DFT results

Calculations on a Ta_Sn center in calcium stannate (CaSnO3) [R-3] (1/6 substitution) with DFT-r2SCAN yield an a-axis lattice constant of 5.540 Å, a cell parameter along the c axis of 15.17 Å, an average distance from the dopant site to its 6 nearest neighbors of 2.013 Å and a change in cell volume per atom of 0.498 %.
Calculations on the lanthanum iridium cobalt oxide LaIrCoO6 [P312] with DFT-r2SCAN yield an a-axis lattice constant of 5.048 Å, a cell parameter along the c axis of 5.193 Å, a theoretical density of 7.044 g/cm³, a mean nearest-neighbour distance of 1.950 Å and a separation of the closest pair of atoms of 1.884 Å.
With DFT-r2SCAN, we obtain for Ga substituting for Cu in Cu2Al3 [P-3m1] (1 in 12) an a-axis lattice constant of 4.107 Å, a cell parameter along the c axis of 5.086 Å, an average distance from the dopant site to its 11 nearest neighbors of 2.736 Å and a change in cell volume per atom of 2.119 %.
With DFT-r2SCAN, we obtain for an In_Ge center (site 2 of 2) in SnGeTe2 [Pm] (1/8 substitution) an a-axis lattice constant of 4.530 Å, a lattice constant b of 4.352 Å, a cell parameter along the c axis of 12.54 Å, an average distance from the dopant site to its 6 nearest neighbors of 3.189 Å and a change in cell volume per atom of -0.396 %.
Calculations on intermetallic V3Co2Ga2 [R-3m] with DFT-r2SCAN yield an a-axis lattice constant of 4.133 Å and a cell parameter along the c axis of 17.79 Å.
Calculations on a (101)-oriented slab of intermetallic Ti3TaMn2 (slab thickness of about 11 Å, surface indexed in the ordered cell) with DFT-PBEsol yield an a-axis lattice constant of 2.961 Å, a lattice constant b of 10.13 Å, a mean nearest-neighbour distance of 2.511 Å and a vertical distance between the top and bottom atoms of 10.32 Å.
With DFT-r2SCAN, we obtain for a Pt_Ag center in silver arsenate (Ag3AsO4) [P-43n] (1/12 substitution) an a-axis lattice constant of 6.130 Å, an average distance from the dopant site to its 4 nearest neighbors of 2.056 Å and a change in cell volume per atom of -0.466 %.
Calculations on intermetallic Ti5Zn2Ga5 [C2/m] with DFT-r2SCAN yield an a-axis lattice constant of 13.65 Å, a lattice constant b of 4.082 Å and a cell parameter along the c axis of 8.509 Å.
Calculations on YInGeS4 [P21] with DFT-HSE06 yield an a-axis lattice constant of 6.511 Å, a lattice constant b of 6.698 Å and a cell parameter along the c axis of 8.710 Å.
With DFT-r2SCAN, we obtain for wolframite-type scandium tantalate an a-axis lattice constant of 4.807 Å, a lattice constant b of 5.690 Å, a cell parameter along the c axis of 5.111 Å and an interaxial angle β in the conventional cell of 91.42 deg.
With DFT-HSE06, we obtain for a Ta_Te center in Fr4TeO5 [I4] (1/4 substitution) an a-axis lattice constant of 9.018 Å, a cell parameter along the c axis of 6.455 Å, an average distance from the dopant site to its 5 nearest neighbors of 1.932 Å and a change in cell volume per atom of 1.222 %.
Calculations on a Cd_Al center in copper aluminum diselenide (CuAlSe2) [R3m] (1/7 substitution) with DFT-r2SCAN yield an a-axis lattice constant of 3.974 Å, a cell parameter along the c axis of 19.45 Å, an average distance from the dopant site to its 4 nearest neighbors of 2.673 Å and a change in cell volume per atom of 1.573 %.
With DFT-r2SCAN, we obtain for the barium titanium vanadium oxide BaTiV2O8 [C2/m] an a-axis lattice constant of 8.732 Å, a lattice constant b of 5.575 Å and a cell parameter along the c axis of 7.582 Å.
With r2SCAN+rVV10, we obtain for Bi2Sb2Ga2Te9 [C2/m] an a-axis lattice constant of 20.98 Å, a lattice constant b of 4.180 Å, a cell parameter along the c axis of 13.97 Å, a theoretical density of 6.717 g/cm³, a mean nearest-neighbour distance of 2.881 Å and an interaxial angle β in the conventional cell of 128.1 deg.
Calculations on a Pt_Pd center (site 2 of 3) in intermetallic Y2Pd4GaSn3 [C222] (1/12 substitution) with DFT-r2SCAN yield an a-axis lattice constant of 6.160 Å, a lattice constant b of 6.204 Å, a cell parameter along the c axis of 10.87 Å, an average distance from the dopant site to its 4 nearest neighbors of 2.650 Å and a change in cell volume per atom of 0.034 %.
Calculations on an As_Se center (site 2 of 3) in TiMo3S5Se3 [Cm] (1/6 substitution) with r2SCAN+rVV10 yield an a-axis lattice constant of 25.28 Å, a lattice constant b of 3.263 Å, a cell parameter along the c axis of 5.691 Å, an average distance from the dopant site to its 3 nearest neighbors of 2.546 Å and a change in cell volume per atom of -0.616 %.
Calculations on an In_Ga center in barium gold gallium germanide BaAu2GaGe [I-4m2] (20% In doping) with DFT-r2SCAN yield an a-axis lattice constant of 4.650 Å, a cell parameter along the c axis of 10.88 Å, an average distance from the dopant site to its 4 nearest neighbors of 2.767 Å and a change in cell volume per atom of 1.555 %.
With DFT-r2SCAN, we obtain for Ba2LaTaO6 [C2/m] an a-axis lattice constant of 10.53 Å, a lattice constant b of 6.094 Å and a cell parameter along the c axis of 6.169 Å.
Calculations on Nb3TiC2Sn2 [P3m1] with DFT-r2SCAN yield an a-axis lattice constant of 3.244 Å and a cell parameter along the c axis of 13.76 Å.
Calculations on an Ag_Al center in TiSi2-type RuAl2 (1/16 substitution) with DFT-r2SCAN yield an a-axis lattice constant of 4.704 Å, a lattice constant b of 8.003 Å, a cell parameter along the c axis of 8.872 Å, an average distance from the dopant site to its 10 nearest neighbors of 2.687 Å and a change in cell volume per atom of 1.249 %.
With DFT-r2SCAN, we obtain for a Ge_In center in intermetallic Pd3Cu3In2 [Pmmm] (1/8 substitution) an a-axis lattice constant of 3.942 Å, a lattice constant b of 3.969 Å, a cell parameter along the c axis of 7.548 Å, an average distance from the dopant site to its 12 nearest neighbors of 2.704 Å and a change in cell volume per atom of -1.084 %.
Calculations on Y6RuIn2 [P31m] with DFT-r2SCAN yield an a-axis lattice constant of 8.556 Å and a cell parameter along the c axis of 3.954 Å.
Calculations on N substituting for O in BaB2PbO6 [R-3] (1 in 24) with DFT-HSE06 yield an a-axis lattice constant of 5.096 Å, a cell parameter along the c axis of 18.26 Å, a mean distance between the dopant and the closest atom of 1.452 Å and a change in cell volume per atom of 0.585 %.
With DFT-r2SCAN, we obtain for W substituting for Nb (site 3 of 4) in Ta3Nb5P8 [Amm2] (1 in 10) an a-axis lattice constant of 3.331 Å, a lattice constant b of 6.652 Å, a cell parameter along the c axis of 22.78 Å, an average distance from the dopant site to its 6 nearest neighbors of 2.505 Å and a change in cell volume per atom of -0.793 %.
With DFT-r2SCAN, we obtain for Nb substituting for Zn in stannite Cu2ZnSiTe4 [I-42m] (1 in 4) an a-axis lattice constant of 6.015 Å, a cell parameter along the c axis of 11.89 Å, an average distance from the dopant site to its 4 nearest neighbors of 2.710 Å and a change in cell volume per atom of 1.178 %.
Calculations on a Sn_Al center (site 1 of 3) in intermetallic FeAl6 [Cmcm] (1/24 substitution) with DFT-r2SCAN yield an a-axis lattice constant of 7.393 Å, a lattice constant b of 6.443 Å, a cell parameter along the c axis of 8.801 Å, an average distance from the dopant site to its 11 nearest neighbors of 2.832 Å and a change in cell volume per atom of 2.092 %.
Calculations on intermetallic Ca3Ag2Al7 [R-3m] with DFT-r2SCAN yield an a-axis lattice constant of 5.601 Å and a cell parameter along the c axis of 26.73 Å. In experiments on it, a = 5.614, c = 26.788 Å (diffraction).
With DFT-r2SCAN, we obtain for Pb substituting for In (site 3 of 3) in InAlP2 [Pm] (1 in 6) an a-axis lattice constant of 7.052 Å, a lattice constant b of 4.026 Å, a cell parameter along the c axis of 9.848 Å, an average distance from the dopant site to its 4 nearest neighbors of 2.680 Å and a change in cell volume per atom of 1.524 %.
Calculations on intermetallic Sc3Pt2Au [P4/mmm] with DFT-r2SCAN yield an a-axis lattice constant of 3.299 Å and a cell parameter along the c axis of 10.07 Å.
Calculations on Ni substituting for Pd (site 1 of 2) in Pd3Au12In [P4/mmm] (1 in 6) with DFT-r2SCAN yield an a-axis lattice constant of 4.102 Å, a cell parameter along the c axis of 16.24 Å, an average distance from the dopant site to its 12 nearest neighbors of 2.839 Å and a change in cell volume per atom of -0.689 %.
With DFT-PBEsol, we obtain for a (110) film of SrLaAgIn (about 8 Å thick) an a-axis lattice constant of 5.476 Å, a lattice constant b of 7.745 Å, a mean nearest-neighbour distance of 3.221 Å and a vertical distance between the top and bottom atoms of 5.963 Å.
With DFT-r2SCAN, we obtain for a Pb_Cu center in Y3CuGeSe7 [P63] (1/4 substitution) an a-axis lattice constant of 10.20 Å, a cell parameter along the c axis of 6.441 Å, an average distance from the dopant site to its 3 nearest neighbors of 2.786 Å and a change in cell volume per atom of 2.781 %.